Calculated properties

We ran LDA on ScYGa2O6 in R32 (at 4.5 GPa) and found that its calculated smallest direct gap is 3.884 eV.

When Ga₂InN₃ in P3m1 is calculated with vdW-DF-cx, the calculated smallest direct gap is 0.399 eV.

We ran r²SCAN on ordered Si₀.₁₂₅Ge₀.₈₇₅ in P-43m (-2% (110) biaxial strain) and found that its calculated smallest direct gap is 0.483 eV.

We ran PBEsol on Sn2PO4Cl in Ama2 (+0.8% biaxial strain in the (001) plane) and found that its calculated smallest direct gap is 2.536 eV.

When HfSnGe₂O₈ in I-4 ([001] axis strained by +1.6%, remaining dimensions unchanged) is calculated with HSE06@PBE, the calculated smallest direct gap is 4.046 eV.

When LiAsSe₂ in C2/m is calculated with PBE+D2, the calculated smallest direct gap is 0.238 eV. In the lab, LiAsSe2 (Cc) shows a band gap of 1.06 eV (powder).

We ran r2SCAN+D3(BJ)-ATM on orthorhombic magnesium silicon nitride in Pna2₁ and found that its calculated smallest direct gap is 5.140 eV. Experimentally, MgSiN2 (Pna21) has a smallest direct gap of 6.35 eV (film, optical transmittance).

When SrMgS2 in R-3m (+2% uniaxial strain along [11-20]) is calculated with HSE06@PBE, the calculated smallest direct gap is 3.980 eV.

When KBiO₂ in R-3m is calculated with PBEsol+D3, the calculated smallest direct gap is 1.629 eV.

When a two-dimensional (2D) nanosheet of LaOBiS₂ is calculated with HSE06@PBE, the calculated smallest direct gap is 1.309 eV.

When K3Au3Sb2 in R-3m (+0.75% uniaxial strain along [0001]) is calculated with PBE, the calculated smallest direct gap is 1.131 eV.

When ordered In₀.₅Al₀.₅N in P3m1 ((0001) biaxial strain, ε_∥ = +1.6%, ε_⊥ = 0) is calculated with PBEsol, the calculated smallest direct gap is 0.903 eV. In experiments on In0.5Al0.5N (alloy, wurtzite, P63mc), the optical gap is 2.56 eV (film, sputtered on sapphire, degenerate n-type 10^20-10^21 cm-3, Burstein-Moss shifted).